CaTe (F-43m) by hybrid DFT (HSE06) -> theoretical minimum vertical gap between the valence and conduction bands 3.91 eV, theoretical SOC-corrected band gap 3.66 eV; vs experiment: CaTe (Fm-3m): optical gap 4.1 eV
NbSiP (Pnma, #62) by DFT (r2SCAN) -> theoretical density 5.58 g/cc, formation energy with respect to competing phases 56 meV atom⁻¹, atomisation energy per atom 5.51 eV atom⁻¹, D(E_F) 0.15 per eV per atom
Co₂HfSi₂ (I4/mmm, #139), (103) facet, nonmagnetic calculation by DFT (r2SCAN) -> surface formation energy 2.15 J/m2
PtSbI (P21/m) by r²SCAN+rVV10 -> G 17 GPa, Young's modulus 41 GPa